Q: What does DFT-r2SCAN give for a neutral O vacancy (VO) in Pb4PtIr3O14 [#12] (O-rich growth conditions)?
A: The defect formation enthalpy ΔH_f is 2.02 eV.

Task: estimate the r2SCAN+rVV10 result for Cs4Ta2S11 [#29].
Answer: formation energy per atom -1.14 eV per atom

Task: estimate the DFT-r2SCAN result for TaW2B2 (211) [#127].
Answer: surface energy per unit area 2.84 J/m^2

Q: What does DFT-r2SCAN give for Sc14Hf15N30 [#164]?
A: The density is 8.99 g/cm³, the energy above the lowest-energy combination of other phases is 35 meV atom⁻¹, the cohesive energy is 7.07 eV per atom and the electronic density of states at the Fermi level N(E_F) is 0.19 per eV per atom.

Q: What does r2SCANh give for CuZnGeO4 [#91]?
A: The atomic volume is 10.2 Å³/atom.

Task: estimate the DFT-r2SCAN result for CuAl [P213].
Answer: net magnetic moment μ 0.00 μB/atom

Q: What does r2SCAN+rVV10 give for Cr2HfO8 [#63]?
A: The net magnetic moment μ is 0.00 μB/atom.

Q: What does DFT-r2SCAN give for Lu2Co3Ga [#166]?
A: The density is 10.56 g/cm³, the cohesive energy is 4.61 eV per atom and the electronic density of states at the Fermi level N(E_F) is 0.646 per eV per atom.

Q: What does DFT-r2SCAN give for K8Li4Ba3Ni3As6S6 [#51]?
A: The formation energy per atom is -1.15 eV per atom.

Task: estimate the DFT-HSE06 result for NaCa3CoO6 [#167].
Answer: theoretical minimum direct energy gap 1.91 eV

Q: What does DFT-r2SCAN give for the (211) surface of germanium disulfide (GeS2) [#88]?
A: The surface energy per unit area is 0.14 J/m^2.

Q: What does DFT-r2SCAN give for Y6Ta5C11 [R-3m] (remark: the magnetic order is undecided)?
A: The net magnetic moment μ is 0.00 μB/atom.

Q: What does DFT-r2SCAN give for Bi2Ti2O7 [Ima2]?
A: The density is 7.25 g/cm³, the energy above the lowest-energy combination of other phases is 18 meV atom⁻¹ and the cohesive energy is 5.49 eV per atom.

Task: estimate the r2SCAN+rVV10 result for CsCu2VS4 [Ama2].
Answer: formation energy per atom -1.00 eV per atom

Task: estimate the DFT-r2SCAN result for Gd16Si7O36(AsO4) [#1] (remark: the magnetic order is undecided).
Answer: net magnetic moment μ 0.23 μB/atom

Q: What does DFT-r2SCAN give for CrRh2Te4 [#12]?
A: The largest local moment is 3.55 μ_B, the magnetic polarization J is 0.00 T, the absolute DOS spin polarization at E_F is 0.00 % and the ferromagnetic stabilization energy relative to the lowest competing magnetic order is -18 meV per magnetic atom.

Task: estimate the DFT-r2SCAN result for BaRu2Sb2 [#139].
Answer: atomic volume 24.6 Å³/atom

Task: estimate the DFT-r2SCAN result for BiIn2O3F3 [#29].
Answer: density 7.50 g/cm³, energy above the lowest-energy combination of other phases 31 meV atom⁻¹ and cohesive energy 4.19 eV per atom

Task: estimate the DFT-r2SCAN result for Tm6Ni13Zn3 [#166].
Answer: formation energy per atom -0.30 eV per atom

Q: What does DFT-r2SCAN give for Cu2CdGeTe2S2 [#5]?
A: The net magnetic moment μ is 0.00 μB/atom.

Q: What does DFT-r2SCAN give for ZrGa2 [#194]?
A: The shear elastic modulus is 81 GPa and the Young modulus is 200 GPa.

Task: estimate the LAK result for LiMg8Zn8Si16P31 [#1].
Answer: density 2.74 g/cm³ and energy above the lowest-energy combination of other phases 56 meV atom⁻¹

Measurements on Mn2ScSbO6 (R3) find an ordered moment of 4.62 μB (for Mn, 4 K, neutron powder diffraction).
Q: What does r2SCAN+U give for Mn2ScSbO6 [#15]?
A: The largest local moment is 4.15 μ_B, the magnetic polarization J is 0.00 T and the ferromagnetic stabilization energy relative to the lowest competing magnetic order is -18 meV per magnetic atom.

Q: What does DFT-HSE06 give for KNaLa2TiVO8 [#99]?
A: The theoretical minimum direct energy gap is 3.22 eV.